HgTe (mercury telluride) [P6₃/mmc] / optPBE-vdW (remark: doubtful) / average vF: 2.284 10⁵ m/s
Al5N3As2 [C2] / SevenNet-0 (machine-learned potential) / formation enthalpy: -0.75 eV/atom
LiFeO₃ (lithium iron oxide) [R3̄] / MACE-MPA-0+D3(BJ) (machine-learned potential) / Hill shear modulus: 25.36 GPa / aggregate Young's modulus Y (VRH): 68.86 GPa / Hill-averaged Poisson ratio: 0.358
CaNiCl₆ (calcium nickel chloride) [R3̄] / r²SCAN+rVV10 / electron effective mass m*: 3.08 m₀
W3Se2Te4 [P3m1], -0.8% uniaxial strain along [1-100] / DFT-LDA / directionally averaged hole effective mass (harmonic mean): 0.656 m₀
C₁₈H₁₂Br₄ [P1̄], under 2 GPa pressure / rVV10 (remark: without LO-TO splitting) / highest phonon wavenumber at q = 0 (without LO–TO splitting): 3142 cm-1
CdHg₄Se₂Te₃ [C2/m] / GGA-PBEsol / density of states within about 0.2 eV of the Fermi energy: 0.493 states/eV per atom
MnCoGe (manganese cobalt germanide) [P6₃/mmc] / HSE (remark: doubtful) / V/N: 13.2 Å3/atom
FeAu₂In intermetallic [Pmmm] / GGA-PBEsol / longest Au bond length in the first coordination shell: 2.881 Å
PbBeZn₂S₄ (lead beryllium zinc sulfide) [P3m1] / r²SCAN / directionally averaged hole effective mass (harmonic mean): 0.554 m₀
GaS [R-3m] / MACE-MPA-0+D3(BJ) (machine-learned potential) / V/N: 22.1 Å3/atom; vs measured: GaS (P63/mmc): volume 21.57 Å³/atom (diffraction)
La₅AgSe₈ (lanthanum silver selenide) [I4̄] / GGA-PBEsol / directionally averaged hole effective mass (harmonic mean): 1.233 m₀
V₅Ge (vanadium germanide) [P6̄2m], lattice parameters set to Ti₅Ge values / HISS / calculated band gap: 0.00 eV
V₃FeAl₂C₂ (vanadium iron aluminum carbide) [P3m1], -2% (0001) biaxial strain / r²SCAN / cell parameter a: 2.832 Å / cell length c: 12.97 Å / volumetric mass density: 5.283 g/cm^3 / mean nearest-neighbor separation: 2.147 Å / minimum distance from C to its nearest neighbors: 1.947 Å / longest C bond length in the first coordination shell: 2.000 Å
YSc₆InN₈ (yttrium scandium indium nitride) [C2/m], +1% (001) biaxial strain / SevenNet-0 (machine-learned potential) / V/N: 12.3 Å3/atom
LiZrPdIn intermetallic [P4/nmm] / HSE / density of states within about 0.2 eV of the Fermi energy: 0.215 states/eV per atom
In₂BN₂Sb [P3m1] / rev-vdW-DF2 / V/N: 17.3 Å3/atom
MgV₂O₄ (magnesium vanadium oxide) [Cmcm], ferromagnetically ordered / HSE / maximum local spin moment: 1.620 μB; vs measured: MgV2O4 (tetragonally distorted spinel, I-4m2): ordered moment 0.47 μB (for V, neutron diffraction)
Pt₆InAl intermetallic [P4/mmm] / SG4 / formation enthalpy: -0.54 eV/atom
CrTi₂HfN₄ (chromium titanium hafnium nitride) [R3m] / OFR2 (remark: doubtful: it includes the strain energy of another functional's geometry) / formation enthalpy: -1.65 eV/atom
Ni₃Te₄ (nickel telluride) [C2/m], lattice parameters set to Sn₃Te₄ values / HSE (remark: doubtful) / calculated band gap: 0.00 eV
Hg7S6Te [R-3m] / GGA-PBEsol / density of states within about 0.4 eV of the Fermi energy: 0.385 states/eV per atom
CuGeP₂ [I4̄2d] / GGA-PBEsol / optical reflectivity at a wavelength of 589 nm: 25.50 % / optical constant n at 589 nm: 2.622 / imaginary refractive index (589 nm): 0.979 / optical constant n at 193 nm: 1.507 / imaginary refractive index (193 nm): 2.430
ScCuNiGe₂ (scandium copper nickel germanide) [I4̄m2], lattice parameters set to YCuNiGe₂ values / GGA-PBEsol / mean nearest-neighbor separation: 2.513 Å / average nearest-neighbor distance at the 16-coordinate Sc site: 3.137 Å